First-principles data

We ran DFT (PBEsol) on CrSi2-type Ge2Nb and found that its lowest Γ-point phonon frequency excluding acoustic modes (imaginary reported as negative) is 97.54 cm⁻¹. We ran DFT (PBEsol) on the (010) AlBiTe3 surface in No. 11 (8.3 Å film) and found that its average nearest-neighbour interatomic distance is 2.732 angstrom, its separation of the film's two opposite outermost atomic planes is 6.999 angstrom and its shortest interatomic distance is 2.591 angstrom. In the lab, GeO2 (rutile, P42/mnm) shows a band gap of 4.68 eV (10 K, optical absorption). We ran sX-LDA on cristobalite-type GeO2 in No. 92 and found that its computed minimum direct band gap is 5.326 eV. We ran SCAN+rVV10 on Ag2HgSiS3Se in Cm (remark: doubtful: it includes the strain energy of another functional's geometry) and found that its enthalpy of formation is -0.38 eV/atom. When V_C (q = 0) in C2SiZr3 in No. 194 (36-atom cell) is calculated with HSE06 hybrid DFT, the mean density of states in a window of roughly ±0.4 eV centred on E_F is 0.302 states/eV per atom. When the (10-10) surface of MgCuP in P63mc (10.2 Å film) is calculated with rev-vdW-DF2, the WF is 4.49 eV. When Al_Si in Fe5Si in No. 164 (1 in 6) is calculated with r2SCAN meta-GGA, the mean density of states in a window of roughly ±0.4 eV centred on E_F is 0.632 states/eV per atom, the spin polarization ratio near the Fermi energy is -35.22 %, the net spin magnetisation per cell is 69.67 μB and the maximum site-projected spin moment is 2.549 μB. When the (110) surface of Ru2RhAl3 in P4/mmm (6.3 Å film) is calculated with DFT (PBEsol), the specific surface energy is 2.47 J/m^2.